Within LDA, Cu2SiSe3 in Cmc21 is found to have a formation energy of -0.3 eV per atom.

Within PBEsol, tetragonal strontium hydride fluoride in P4/nmm, #129 is found to have a shear modulus (Hill average) of 30.24 GPa, a Young's modulus (Hill average) of 76.12 GPa, an elastic constant C11 of 93.79 GPa, an elastic constant C12 of 34.09 GPa and an elastic constant C13 of 31.18 GPa.

HfTaMn2 in P4/mmm was studied in PBEsol, where its lattice constant a equals 3.062 Å, its lattice constant c equals 6.155 Å, its density equals 13.50 g/cm³ and its mean distance to the nearest neighbour equals 2.639 Å.

SnGeSi7C3 in Cm was studied in MGGAC, where its density of states within about 0.4 eV of the Fermi level equals 0.143 states/eV per atom.

Within LDA, FeCo5Ga2 in I4/mmm is found to have a net magnetic moment of 1.1 μB per atom.

Within r2SCAN+D3(BJ), monoclinic TeAsI in C2/m, #12 is found to have a mean electron effective mass of 0.25 electron masses.

orthorhombic Sc4GeSe3 in Cmmm, #65 was studied in PBEsol, where its density of states within about 0.2 eV of the Fermi level equals 0.427 states/eV per atom, its shear modulus (Hill average) equals 52.68 GPa, its Young's modulus (Hill average) equals 131.3 GPa, its Poisson's ratio (Hill average) equals 0.246, its longitudinal speed of sound in a polycrystal equals 5.532 km/s and its transverse speed of sound in a polycrystal equals 3.209 km/s.

triclinic Cs2H2SSe in P1, #1 was studied in PBEsol, where its volume equals 31 Å³ per atom.

Within r2SCAN+rVV10, orthorhombic InNi4Au in Cmmm, #65 is found to have a volume of 13 Å³ per atom.

Within HSE06, cubic GaCoOsZr in F-43m, #216 (fixed ZrFeCoGa cell) is found to have a net magnetic moment of 0.0 μB per atom.

orthorhombic CaSi2O5 in Cmcm, #63 was studied in MACE-MPA-0+D3(BJ) (machine-learned potential), where its volume equals 13 Å³ per atom. Experiment gives CaSi2O5 (C2/c) a volume of 10.00 Å³/atom (diffraction).

Within r2SCAN, tetragonal SnRu3Cr2 in P4/mmm, #123 is found to have a net magnetic moment of 0.7 μB per atom.

Within LDA, cubic BaKP in F-43m, #216 (under biaxial strain of +1.2% in the (110) plane) is found to have a mean electron effective mass of 0.24 electron masses.

Within r2SCAN+rVV10, monoclinic FeTaScGe2 in C2/m, #12 is found to have a calculated band gap of 0.0 eV.

Within MACE-MPA-0 (machine-learned potential), Co2PtNi3 in P3m1 (-3.6% biaxial strain in the (0001) plane) is found to have a volume of 11 Å³ per atom.

PdNiCuSb in Pmmm was studied in HSE06, where its formation energy equals -0.2 eV per atom.